Crystal, Space group, Case, Method, Remark, Result, experimental value
Ga5InN6, "Cm, no. 8", under biaxial strain of +4.5% in the (001) plane, PBEsol, -, "energy relative to the unstrained cell 42.26 meV/atom; mean in-plane stress, positive in tension 12.34 GPa", -
BAl2N3, "P3m1, no. 156", at 3 GPa, PBEsol, -, lattice constant a 2.926 Å; lattice constant c 7.176 Å; density 3.333 g/cm³; mean distance to the nearest neighbour 1.715 Å; shortest distance from N to its first shell of neighbours 1.516 Å; longest distance from N to its first shell of neighbours 1.877 Å, -
SnGeSe4, "P2/m, no. 10", uniaxially strained by +1% along [001], LDA, -, volume 23.0 Å³ per atom, -
NbTaLiNaO6, "R3, no. 146", "+2% biaxial strain in (10-10), no Poisson relaxation", PBE, -, computed band gap 3.14 eV, -
B2 nickel monoaluminide, -, under biaxial strain of +0.5% in the (001) plane, MEAM (force field), -, volume 11.9 Å³ per atom, unstrained NiAl (Pm-3m): volume = 11.96 Å³/atom (diffraction)
antiperovskite InLa3N, -, under biaxial strain of -2% in the (001) plane, optB88-vdW, "doubtful: the pseudopotential, basis or grid may have caused an error", lowest optical phonon at the zone centre (negative if imaginary) 80.92 cm⁻¹, -
MoNbTaSi6, "P2221, no. 17", "P2221 ordered phase, 100% dissimilar pairs", PBEsol, -, energy of formation -0.59 eV per atom, -
Sn3In2Ag2Au3, "C2/m, no. 12", -, PET-OMat-S (machine-learned potential), -, bulk modulus 54 GPa, -
Zn2SSe, P3m1, "+1% biaxial strain in the (0001) plane, other dimensions held", PBE, without LO-TO splitting, top optical phonon 278 cm⁻¹, -
VTiO4, "Cmmm, no. 65", "+2.4% biaxial strain in (100), no Poisson relaxation", LDA, -, density of states within about 0.2 eV of the Fermi level 0.528 states/eV per atom; spin polarisation near the Fermi level 98.79 %; largest spin moment on one atom 1.030 μB, -
Bi2Ga2CaBa, "P2/m, no. 10", "uniaxial ε_[100] = +2.4%, ε⊥ = 0", PET-MAD-S 1.6 (machine-learned potential), -, "energy relative to the unstrained cell 2.620 meV/atom; uniaxial stress, positive in tension 1.097 GPa", -
ZnHgSe2, "P-3m1, no. 164", -, PET-OMAD-S+D3(BJ) (machine-learned potential), -, energy of formation -0.23 eV per atom, -